DFT (r2SCAN) run on Hf3 Mn1 Te2 Zr3 (space group #189) finished: per-atom electron population of the occupied Hf(5d) states = 3.2, occupied Hf 5d band centre relative to EF = -2.19 eV, per-atom electron population of the occupied Zr(4d) states = 3.2, occupied Zr 4d band centre relative to EF = -1.84 eV, per-atom electron population of the occupied Mn(3d) states = 5.8, occupied Mn 3d band centre relative to EF = -2.38 eV
DFT (r2SCAN) run on Y12Pd6Sn (space group Im-3) finished: Fermi-level DOS including spin-orbit effects = 0.66 per eV per atom
hybrid DFT (HSE06) run on Hg3MoTe2F6 (space group C2/m) finished: highest Mo on-site moment magnitude within atom-centered spheres = 1.09 μ_B
DFT (r2SCAN) run on ordered Sr0.5Ca1.5Zn (space group #99) finished: mean Bader effective charge QB of Sr = 1.06 e, mean Bader effective charge QB of Ca = 1.08 e, mean Bader effective charge QB of Zn = -2.15 e
DFT (r2SCAN) run on Ag3 Cd1 Na2 (space group #166) finished: imaginary part of the interband dielectric function at 3 eV = 2.5, imaginary part of the interband dielectric function at 5 eV = 2.2
DFT (r2SCAN) run on Ca2 Mn2 Zn15 (space group #166) finished: magnetic moment = 0.00 Bohr magnetons per atom
DFT (r2SCAN) run on fergusonite lanthanum niobate (space group #15) finished: mean Bader effective charge QB of La = 2.25 e, mean Bader effective charge QB of Nb = 2.77 e, mean Bader effective charge QB of O = -1.25 e
r2SCAN+rVV10 run on F2 O1 Sn2 (space group #12) finished: calculated lowest direct energy gap with spin–orbit effects = 2.75 eV
DFT (r2SCAN) run on Ag1 Ca1 La1 S3 (space group #62) finished: electric field gradient Vzz at La = 4.67 ×10²¹ V/m², ηQ(La) = 0.87, magnitude of the La quadrupole coupling constant = 23.2 MHz, frequency of the uppermost La NQR line = 4.57 MHz
DFT (r2SCAN) run on AgGa (space group Pmmn) finished: average volume per atom = 17.0 Å³/atom [experiment: AgGa (Pm-3m): volume = 15.94 Å³/atom (diffraction)]
r2SCAN+rVV10 run on Co2 Pd1 Se12 Ta4 (space group #12) finished: ωp = 1.14 eV, vF,rms = 4.18 ×10⁵ m/s, bulk resistivity × electron mean free path = 179 ×10⁻¹⁶ Ω m², minimum plasma frequency = 0.16 eV, ωp,max = 1.94 eV, product of bulk resistivity and mean free path (ρ0λ) along the optimal axis = 65.4 ×10⁻¹⁶ Ω m²
DFT (r2SCAN) run on C4 N1 O3 Ti8 (space group #166) finished: wavelength of the dip in R(λ) = 420 nm, reflectance at the dip minimum = 27 %
DFT (r2SCAN) run on F11 Sr1 Ta2 (space group #72) finished: spin polarization of the current = 100 %
DFT (r2SCAN) run on Rh4 Sc1 Sn6 (space group #121) finished: imaginary part of the interband dielectric function at 0.5 eV = 40, imaginary part of the interband dielectric function at 0.75 eV = 29, imaginary part of the interband dielectric function at 1 eV = 15, imaginary part of the interband dielectric function at 1.25 eV = 15, imaginary part of the interband dielectric function at 1.5 eV = 13, imaginary part of the interband dielectric function at 2 eV = 19
DFT (r2SCAN) run on Ti5 W1 (space group #189) finished: imaginary part of the interband dielectric function at 0.5 eV = 76, imaginary part of the interband dielectric function at 0.75 eV = 37, imaginary part of the interband dielectric function at 1 eV = 40, imaginary part of the interband dielectric function at 1.25 eV = 43, imaginary part of the interband dielectric function at 1.5 eV = 38, imaginary part of the interband dielectric function at 2 eV = 27
DFT (r2SCAN) run on Sr3Au3In8 (space group Immm) finished: intensity reflection coefficient at 450 nm = 66 %, intensity reflection coefficient at 550 nm = 62 %, intensity reflection coefficient at 633 nm = 61 %, intensity reflection coefficient at 650 nm = 62 %
r2SCAN+U run on F4 Fr2 Ni1 (space group #139) finished: antiferromagnetic ordering temperature = 54 K, mean-field transition temperature TMF = 133 K, asymptotic Curie temperature = -136 K, magnon energy bandwidth = 34 meV, maximum magnon velocity = 16 km s⁻¹
r2SCAN+rVV10 run on Sb8 Se24 Sn5 Tl4 (space group #12) finished: ε′(633 nm) = 19, optical dielectric constant (imaginary part, 633 nm) = 8.0
DFT (r2SCAN) run on As2 Ca1 La1 Pd5 (space group #123) finished: shortest Pd–As bond length = 2.47 Å, shortest Ca–Pd bond length = 2.92 Å, distance between nearest palladium atoms = 2.92 Å, shortest La–Pd bond length = 3.28 Å
DFT (r2SCAN) run on Ga2 Mg1 Pt2 (space group #59) finished: G-modulus = 38.0 GPa, Young's modulus (Y) = 104 GPa, Poisson's ratio = 0.37, density = 11 g/cm³, inverse volume compressibility = 133 GPa, AU = 1.0
DFT (r2SCAN) run on Al4 Ga4 Mg3 (space group #71) finished: ε′(633 nm) = -14, optical dielectric constant (imaginary part, 633 nm) = 34
r2SCAN shifted to the HSE06 gap+SOC run on Cs2PdPt3O6 (space group R-3m) finished: n⊥c (λ = 589 nm) = 2.35, real part of the refractive index for E ∥ c at 589 nm = 2.09
DFT (r2SCAN) run on Ga2 Ir4 Mg1 Ni1 (space group #123) finished: ε′(633 nm) = 3.9, optical dielectric constant (imaginary part, 633 nm) = 23
r2SCAN+U run on ZnMnSi2O6 (space group C2/c) finished: ΔE to next VB (same spin) = 0.02 eV